formula; space group; case; functional; width of each of Ce³⁺'s two emission bands at 300 K [meV]
Gd3Al4SiO11N; #22; site: Gd5; a calculation of Ce³⁺'s light (PBEsol ΔSCF and a learned potential's force constants); 273